DFT results

At the r2SCAN level, the Mn-Fe-Al compound MnFeAl2 [Pmmm] shows a max. atomic moment of 3.29 μ_B, a μ_0M_s of 0.00 T and a modulus of the electron spin polarization P(EF) of 0.00 %. Experiment gives MnFeAl2 (alloy, Pm-3m) a saturation moment per atom of 0.4725 μB (5 K, vibrating sample magnetometry).